## Sc2S3 [Fddd], Pd substituting for Sc (site 1 of 2), 1 in 16
HSE06 results
calculated max. energy gap near EF: 1.238 eV
calculated energy gap between occupied and unoccupied states: 1.238 eV
cell spin magnetic moment: 1 Bohr magnetons
maximum atom-resolved spin moment: 0.422 Bohr magnetons
lab value: undoped Sc2S3 (Fddd): band gap 2.53 eV (powder, diffuse reflection spectroscopy)